When trigonal VW7N8 (P3m1) (+1.5% uniaxial strain along [0001]) is calculated with PET-MAD-S 1.6 (machine-learned potential), the volume is 10.0 Å³ per atom. We ran DFT-r2SCAN on MgCd4Zn3O8 (Pm) (-2.4% uniaxial strain along [001]) and found that its volume is 13.9 Å³ per atom. We ran DFT-PBE on MgCu2-type SrAl2 (Fd-3m) and found that its volume is 23.7 Å³ per atom. We ran DFT-PBEsol on KLaRu2O6 (I-42m) (+0.75% biaxial strain in the (001) plane) (remark: doubtful) and found that its volume is 11.8 Å³ per atom. When NaAu5 (P6/mmm) is calculated with DFT-PBE, the volume is 21.1 Å³ per atom. We ran vdW-DF on rhombohedral MgSO (R3m) (+1.6% biaxial strain in the (0001) plane) and found that its volume is 16.2 Å³ per atom. We ran SevenNet-0 (machine-learned potential) on orthorhombic calcium dichloride (Pnnm) and found that its volume is 29.3 Å³ per atom. Experimentally, CaCl2 (Pnnm) has a volume of 28.09 Å³/atom (diffraction). When rutile ZnF2 (P42/mnm) is calculated with DFT-PBE, the volume is 12.2 Å³ per atom. Measurements on ZnF2 (P42/mnm) find a volume of 11.55 Å³/atom (diffraction). When MgHgZn3S5 (R3m) is calculated with DFT-PBE, the volume is 22.0 Å³ per atom. When hexagonal trirubidium arsenide is calculated with MACE-MPA-0 (machine-learned potential), the volume is 43.8 Å³ per atom. We ran DFT-PBE on monoclinic Cr2CoP3 (Pm) and found that its volume is 12.0 Å³ per atom. When tetragonal CoNiSi4 (P4/mmm) (-1.5% biaxial strain in the (001) plane) is calculated with GFN1-xTB (tight binding), the volume is 14.1 Å³ per atom. We ran DFT (LDA) on TiNbN2 (P4/mmm) (+1.6% biaxial strain in the (110) plane) and found that its volume is 10.0 Å³ per atom. When titanium(IV) oxide-II is calculated with PET-OMAD-S (machine-learned potential), the volume is 10.1 Å³ per atom. When TiO2 (P42/mnm) is measured, the volume is 10.38 Å³/atom (diffraction). We ran DFT-PBEsol on orthorhombic BaSrZr2O6 (Amm2) and found that its volume is 14.4 Å³ per atom. We ran DFT-r2SCAN on WCo2Al (P4/mmm) and found that its volume is 12.0 Å³ per atom. We ran PBE+D3(BJ) on trigonal ordered In0.5Ga0.5P (P3m1) and found that its volume is 23.3 Å³ per atom. We ran MACE-MPA-0+D3(BJ) (machine-learned potential) on monoclinic La2SiGeO7 (Cm) and found that its volume is 15.2 Å³ per atom. When tetragonal silver monoiodide is calculated with r²SCAN+D3(BJ), the volume is 31.2 Å³ per atom. In experiments on AgI (P6mm), the volume is 34.45 Å³/atom (diffraction). We ran DFT (LDA) on CuAu-I ordered InGaAs2 (P-4m2) (at 1.5 GPa) and found that its volume is 24.3 Å³ per atom. When cubic niobium(III) nitride (Fm-3m) is calculated with DFT-PBE, the volume is 10.9 Å³ per atom. In the lab, NbN (Fm-3m) shows a volume of 10.50 Å³/atom (diffraction). When triclinic Si3GeN4SeO (P1) is calculated with CHGNet 0.3.0+D3(BJ) (machine-learned potential), the volume is 13.2 Å³ per atom. When monoclinic Cu2PbO2 (C2/c) (-1.5% biaxial strain in the (010) plane) is calculated with DFT (LDA), the volume is 13.9 Å³ per atom. In experiments on unstrained Cu2PbO2 (C2/c), the volume is 15.08 Å³/atom (diffraction). When hcp Ru (P63/mmc) (+2.25% biaxial strain in the (10-10) plane) is calculated with EAM (force field), the volume is 14.2 Å³ per atom. As measured, unstrained Ru (P63/mmc) has a volume of 13.55 Å³/atom (diffraction).